## CsRbSbF<sub>5</sub> (Amm2), (100) plane strained biaxially by +1.6%, remaining dimensions unchanged
DSH results
calculated VBM–CBM gap: 8.58 eV

## TiHfGaAl (Pmmm), on the lattice of TiNbGaAl
HSE06 results
calculated VBM–CBM gap: 0.00 eV

## CaY<sub>3</sub>Pt<sub>4</sub>Zn<sub>2</sub> (C2), at the lattice parameters of CaY<sub>3</sub>Pt<sub>4</sub>Cd<sub>2</sub>
HSE06 results
calculated VBM–CBM gap: 0.00 eV

## Sr<sub>2</sub>LuWO<sub>6</sub> (C2/m)
HSE12 results
calculated VBM–CBM gap: 0.00 eV

## cubic BaSnO3 (Pm-3m)
HSE06 results
calculated VBM–CBM gap: 2.59 eV
measured: band gap 2.95 eV (cubic perovskite, single crystal, optical transmission)

## Ra<sub>4</sub>BiP<sub>3</sub>H<sub>4</sub> (R3m)
DD-PBE0 results
calculated VBM–CBM gap: 1.45 eV

## BaCu2S2 (I41/amd)
DD-r2SCANH results
calculated VBM–CBM gap: 3.14 eV
measured: BaCu2S2 (α, Pnma): band gap 2.3 eV

## MgZn<sub>3</sub>S<sub>3</sub>Te (P3m1)
HSE06 results
calculated VBM–CBM gap: 1.44 eV